DFT results

We ran r2SCAN on KTaO3 (Pm-3m) and found that its optical dielectric constant is 4.91, its min. optical phonon freq. (Γ point) is -20 cm⁻¹ and its highest Γ-point phonon frequency including LO–TO splitting is 798 cm⁻¹. Experiment gives KTaO3 (Pm-3m) an electronic permittivity of 4.3 (single crystal, infrared reflectivity). When LuNi2Pb (Fm-3m) is calculated with r2SCAN, the atomic volume is 16.6 Å3/atom. When 3R-Ta2CS2 (R-3m) is calculated with r2SCAN, the planar-surface α_s is 62 %, the quasi-static Q_LSPR (−ε_1/ε_2) at 633 nm is 0.00, the reflectance R at λ = 633 nm is 38 % and the visible light transmission (VLT) at 10 nm film thickness is 33 %. We ran anisotropic Eliashberg theory in PBEsol on TiReTc2 (I4/mmm) and found that its superconducting critical temperature T_c (anisotropic Migdal–Eliashberg) is 9.9 K. When Tl5S2I (I4/mcm) is calculated with r2SCAN, the E_form is -0.49 eV/atom. We ran r2SCAN+U on KNi2CoO6 (C2/m) and found that its atomic volume is 12.8 Å3/atom. We ran r2SCAN+rVV10 on rock-salt TaC and found that its volumetric mass density is 14.50 g/cm3, its decomposition energy (negative if stable) is -39 meV atom⁻¹, its cohesive energy is 8.75 eV/atom and its density of states at the Fermi level is 0.30 per eV per atom. As measured, it has a density of 14.3 g/cm³ (298 K) and a cohesive energy of 8.46 eV per atom (NaCl type). We ran PBEsol on CaSn2N2 (P-3m1) and found that its atomic volume is 17.2 Å3/atom. When Pt5ZnP (P4/mmm) is calculated with r2SCAN, the E_form is -0.47 eV/atom. When ThCr2Si2-type BaRu2As2 is calculated with r2SCAN, the total magnetic moment per atom is 0.00 μ_B/atom. When SrHgCd (P6_3/mmc) is calculated with r2SCAN, the shear modulus μ is 16 GPa and the elastic modulus is 43 GPa. When cubic spinel ZnAl2S4 is calculated with r2SCAN+rVV10, the hole effective mass in the heaviest direction is 0.73 m0, the splitting between the top two valence bands at the VBM is 0.40 eV, the smallest vertical energy difference between the electron band and the next band near the CB edge is 0.00 eV and the closest approach in energy of the top valence band to the next lower band around the VBM is 0.00 eV. When Na3InAl2F12 (C2) is calculated with r2SCAN, the theoretical E_g is 6.09 eV. When CsAgSe (P4/nmm) is calculated with HSE06+D3, the E_form is -0.81 eV/atom. We ran optB86b-vdW on Ba2BrF2 (P4/nmm) and found that its theoretical E_g is 0.00 eV. When ScCrC2 (Pmmn) is calculated with r2SCAN, the rms electron velocity at the Fermi level is 3.48 10⁵ m/s. When SrPbBi (P6_3/mmc) is calculated with r2SCAN, the total magnetic moment per atom is 0.00 μ_B/atom. When BiCl (C2/m) is calculated with r2SCAN+D4, the E_form is -0.78 eV/atom. In the lab, BiCl (phase not stated) shows a formation enthalpy of -131 kJ/mol (298 K). We ran r2SCAN+rVV10 on NaAsTe2 (R-3m) and found that its E_form is -0.41 eV/atom. When TmAg2AsS4 (P2) is calculated with r2SCAN (remark: 4f moments left out), the total magnetic moment per atom is 0.00 μ_B/atom. When Ca3MgN (P6_3/mmc) is calculated with phonons alone in PBEsol, at 300 K, the electron mean free path λ (300 K) is 7.3 nm. When SrTe2Br (Cmcm) is calculated with r2SCAN, the atomic volume is 32.6 Å3/atom. When BiMg2InO6 (R3) is calculated with r2SCAN, the total magnetic moment per atom is 0.00 μ_B/atom. When Pb2OF2 (P42/nmc) is calculated with r2SCAN, the static dielectric constant is 20.8. We ran r2SCAN on CsNi2Sb2 (C2/m) (spin polarisation off) and found that its atomic volume is 27.5 Å3/atom. When BiHgO2I (P4mm) is calculated with r2SCAN, the effective mass of electrons is 0.47 m0. We ran r2SCAN on W2MoPt (P2_1/m) and found that its atomic volume is 15.6 Å3/atom. We ran r2SCAN on PbCdF4 (P4/mmm) and found that its volumetric mass density is 7.30 g/cm3, its decomposition energy (negative if stable) is 21 meV atom⁻¹ and its cohesive energy is 3.74 eV/atom. When CsNb3S6 (P-62m) is calculated with r2SCAN (remark: the magnetic order is undecided), the maximum local magnetic moment is 0.13 Bohr magnetons, the μ_0M_s is 0.03 T, the abs(P(E_F)) is 33 % and the energy by which FM order is favored over the best competing order is 0.0 meV per magnetic atom. When CeFePN (P4/nmm) is calculated with r2SCAN, the atomic volume is 16.0 Å3/atom. When CuCN (R3m) is calculated with r2SCAN+D4, the atomic volume is 15.2 Å3/atom. We ran r2SCAN+rVV10 on Tl3BiCu2Te4 (C2/m) and found that its total magnetic moment per atom is 0.00 μ_B/atom.